Simulation summary

According to SCAN, iron cobalt nitride (FeCo₃N) [Pm-3m, cubic] ([110] axis strained uniaxially by +2.4%) has an average DOS within approximately ±0.2 eV of the Fermi level of 0.593 states/eV per atom, a spin polarisation near the Fermi level of -74.20 % and a maximum local spin moment of 3.227 Bohr magnetons. According to LAK, the Ti-Cr-Mo-Co compound Ti₄CrMoCo₂ [P4/mmm, tetragonal] (remark: doubtful: it includes the strain energy of another functional's geometry) has a formation energy from the elements of -0.2 eV/atom. According to r2SCAN+rVV10, rubidium sodium tantalum oxide (RbNaTa₂O₆) [Amm2, orthorhombic] (cell parameters taken from KNaTa₂O₆) (remark: doubtful) has a hole eff. mass (directional harmonic avg.) of 1.459 m₀. According to DFT-r2SCAN, Mg₂Cd₆S₅Se₃ [P3m1, trigonal] has a hole eff. mass (directional harmonic avg.) of 0.460 m₀. According to DD-r2SCANH, SiH₃F [P2₁/c, monoclinic] (under +2.25% shear between [001] and [010]) has a calculated band gap of 10.5 eV. When unstrained TiRh (P4/mmm) is measured, the volume is 14.95 Å³/atom (diffraction). At the DFT (LDA) level, TiRh [P4/mmm] (+3% uniaxial strain along [001]) shows a V/N of 14 Å^3/atom. According to DFT-r2SCAN, In3AlP3As [Pm] has a mean As-site bond distance (CN = 4) of 2.569 Å. According to vdW-DF2, calcium titanium hydride (CaTiH₅) [Imma, orthorhombic] has an average DOS within approximately ±0.4 eV of the Fermi level of 0.287 states/eV per atom, a spin polarisation near the Fermi level of 42.54 % and a maximum local spin moment of 0.783 Bohr magnetons. At the rev-vdW-DF2 level, BaSr2S3 [C2/c] shows a formation energy from the elements of -2.3 eV/atom. At the EAM (force field) level, the Cu-Zr compound CuZr [Pm-3m, cubic] (remark: without LO-TO splitting) shows a highest-frequency Γ mode without LO–TO splitting of 218 cm-1. According to PET-OMat-S (machine-learned potential), V3Ni [Pm-3n] has a V/N of 13 Å^3/atom. At the DFT-r2SCAN level, the Ni-Al-Sn compound Ni₆Al₅Sn [Cmmm, orthorhombic] shows a V/N of 12 Å^3/atom.